DFT results

orthorhombic PbSnSSe (space group Amm2) by r2SCAN+rVV10 → ΔE$_f$ -0.6 eV/atom
orthorhombic HfZrTi$_2$O$_8$ (space group C222) by r2SCAN → first-shell Hf bond distance (max.) 2.147 Å
orthorhombic Nb$_2$V$_2$CN$_3$ (space group Imm2), +3% strain along the [001] axis, no transverse cell relaxation by r2SCAN → near-Fermi-level density of states (DOS, window half-width ≈ 0.2 eV) 0.509 states/eV per atom, E$_{strain}$ 14.56 meV atom⁻¹, axial stress under uniaxial loading (tensile positive) 15.36 GPa
ZrSn$_3$S$_8$, 2D sheet, biaxially strained in plane by +2.4% by PBEsol → calculated energy gap 0.7 eV
orthorhombic ZnSiH$_6$ (space group Imma) by PBE → calculated smallest valence-to-conduction band gap at the same k-point 2.405 eV
Sr4PdPb (space group Pmn21), -3.6% uniaxial strain along [010], other dimensions held by PBE → near-Fermi-level density of states (DOS, window half-width ≈ 0.4 eV) 0.598 states/eV per atom, E$_{strain}$ 5.278 meV atom⁻¹, axial stress under uniaxial loading (tensile positive) -1.290 GPa
AgCuS (space group Cmcm), at 20 GPa by r2SCANh (remark: doubtful: the step to a band edge, which was taken from another method's bands, may not hold here) → calculated energy gap 0.0 eV [observed: AgCuS (room-temperature orthorhombic (beta), Cmc21) at ambient pressure: band gap 1.25 eV (powder, 300 K, diffuse reflectance)]
rock-salt SrTe (space group Fm-3m) by HSE06 → calculated smallest valence-to-conduction band gap at the same k-point 3.065 eV [observed: smallest direct gap 3.6 eV (optical spectroscopy)]
LiBiCl$_4$, 2D sheet by PBE → electron affinity χ 4.7 eV
tetragonal Zr$_2$AlN$_3$ (space group I4/mmm) by MACE-MPA-0 (machine-learned potential) → ΔE$_f$ -1.4 eV/atom
tetragonal CsPbIF$_2$ (space group P4/mmm) by PBE → ΔE$_f$ -1.9 eV/atom
orthorhombic TiSi (space group Cmmm), uniaxial strain ∥ [010]: +1% by MACE-MPA-0 (machine-learned potential) (remark: without LO-TO splitting) → highest optical phonon frequency at Γ 378 cm⁻¹
cubic PbTiO$_3$ (space group Pm$\bar{3}$m) by LDA → bulk modulus B 205 GPa [observed: PbTiO3 (tetragonal perovskite, P4mm): bulk modulus 85.7 GPa (X-ray diffraction)]
orthorhombic Cu$_2$SBr$_2$ (space group Pmmm) by LDA (remark: without LO-TO splitting) → highest optical phonon frequency at Γ 356 cm⁻¹
cubic Sr$_2$FeCuO$_6$ (space group Fm$\bar{3}$m) by SCAN → magnetic moment per atom 0.5 μB per atom
monoclinic Si$_2$GeSn (space group Cm), +1% (001) biaxial strain by GFN1-xTB (tight binding) → E$_{strain}$ 2.020 meV atom⁻¹, mean biaxial stress (tension positive) 1.350 GPa
trigonal Ti$_2$VCu$_3$ (space group P3m1), at p = 8 GPa by LDA → volume change -4.545 %
HfWO5 (space group Pmn21) by PBE (remark: doubtful) → hole effective mass (harmonic mean over directions) 1.712 m0
orthorhombic Mo$_2$S$_3$Se (space group Pmm2), +1.2% (010) biaxial strain by GFN1-xTB (tight binding) (remark: doubtful: it relaxed to a cell whose proportions differ from the given one's by over 8%) → conduction-band effective mass 0.80 m0
HgZnS2 (space group P63mc), +0.75% uniaxial strain along [1-100] by PET-OMAD-S+D3(BJ) (machine-learned potential) → E$_{strain}$ 0.221 meV atom⁻¹, axial stress under uniaxial loading (tensile positive) 0.442 GPa
monoclinic KNaH$_2$Te$_2$ (space group Pm) by MACE-MPA-0+D3(BJ) (machine-learned potential) (remark: doubtful: it relaxed to a cell whose proportions differ from the given one's by over 8%) → ΔE$_f$ -0.5 eV/atom
δ-NbN by r2SCAN → mean atomic volume 11 A^3/atom [observed: volume 10.50 Å³/atom (diffraction)]
wurtzite AlP (space group P63mc) by PBE (remark: without LO-TO splitting) → highest optical phonon frequency at Γ 426 cm⁻¹
orthorhombic ZrTa$_3$Si$_2$ (space group Pmc2$_1$), +1.5% (001) biaxial strain by PBE → near-Fermi-level density of states (DOS, window half-width ≈ 0.4 eV) 0.598 states/eV per atom, E$_{strain}$ 7.807 meV atom⁻¹, mean biaxial stress (tension positive) 4.773 GPa
monoclinic Ge$_3$SiO$_8$ (space group C2), +1.6% (010) biaxial strain by r2SCAN → conduction-band effective mass 0.52 m0
CdI2-type FeBr2 (space group P-3m1) by LDA → near-Fermi-level density of states (DOS, window half-width ≈ 0.2 eV) 1.009 states/eV per atom, average Fermi velocity 1.111 10⁵ m/s, spin polarisation near the Fermi level -100 %, maximum atom-resolved spin moment 3.340 μB [observed: ordered moment 4.4 μB (hexagonal, for Fe, neutron diffraction)]
Cd2SSe (space group Pm), -1.5% uniaxial strain along [100] by LDA → conduction-band effective mass 0.07 m0
monoclinic PtNiGeSi (space group Pm), +3% biaxial strain in (001), no Poisson relaxation by PBE → average nearest-neighbor distance 2.416 Å, shortest Pt nearest-neighbour distance 2.457 Å, first-shell Pt bond distance (max.) 3.051 Å
LaYAl2O6 (space group R32), +3.6% uniaxial strain along [11-20] by PBEsol → mean atomic volume 11 A^3/atom
rhombohedral In$_2$PAs (space group R3m), +2.4% biaxial strain in (0001), no Poisson relaxation by PET-OMAD-S (machine-learned potential) → E$_{strain}$ 13.02 meV atom⁻¹, mean biaxial stress (tension positive) 3.067 GPa
orthorhombic Ag$_2$InGaTe$_4$ (space group Ama2), -1% (001) biaxial strain by PBE → lattice parameter a 9.054 Å, lattice constant b 9.026 Å, lattice constant c 13.09 Å, mass per unit volume 5.656 g/cm³, average nearest-neighbor distance 2.723 Å, shortest Te nearest-neighbour distance 2.686 Å
cubic NbRu$_2$Al (space group Fm$\bar{3}$m) by RPBE → mean atomic volume 15 A^3/atom [observed: volume 14.43 Å³/atom (diffraction)]